DFT results

WPO5 (#62), -0.5% equibiaxial strain in (001) by DFT-PBEsol => volume 14 Å^3/atom; vs measured: unstrained WPO5 (Pna21): volume = 13.67 Å³/atom (diffraction)
Cu2CoPtAl4 (#65) by DFT-r2SCAN => volume 13 Å^3/atom
PtNiAgCu5 (#25) by EAM (force field) => shear modulus (VRH average) 37.29 GPa, Hill Young's modulus EH 100.9 GPa, Voigt-Reuss-Hill Poisson ratio ν_VRH 0.352, aggregate compressional wave velocity VP 3.820 km s⁻¹, polycrystalline transverse sound velocity 1.824 km s⁻¹, θD from elastic constants 262.6 K
MoCoNiSi3 (#160), +1.6% equibiaxial strain in (0001) by PET-OMAD-S (machine-learned potential) => ΔE vs. the undeformed cell 5.440 meV/atom, average in-plane normal stress (+ tensile, − compressive) 3.905 GPa
KYHf2Te6 (#38) by MACE-MPA-0 (machine-learned potential) (remark: without LO-TO splitting) => maximum zone-center phonon frequency (no LO-TO splitting) 160 cm^-1
CsVMo2O8 (#164) by HSE03 => magnetic moment 0.2 μB/atom
Hg2SSe (P3m1), +1% uniaxial strain along [0001] by DFT-PBE => volume 29 Å^3/atom
ordered Si0.5Sn0.5 (#8), -0.75% [010] uniaxial strain by DFT (LDA) => volume 26 Å^3/atom
CaZrAg2Pb2 (#189), at 2 GPa by MACE-MPA-0+D3(BJ) (machine-learned potential) => volume 22 Å^3/atom
rutile SnO2 (P42/mnm), +2.4% shear strain between [100] and [001] by PET-MAD-S 1.6 (machine-learned potential) => softest optical mode frequency at q = 0 (negative if unstable) 115.5 cm^-1
NbNi3 (Pmmn) by DFT-PBEsol => volume 12 Å^3/atom; vs measured: volume = 12.32 Å³/atom (diffraction)
W2MoSi6 (#21), -1.2% equibiaxial strain in (100) by DFT-PBEsol => softest optical mode frequency at q = 0 (negative if unstable) 159.0 cm^-1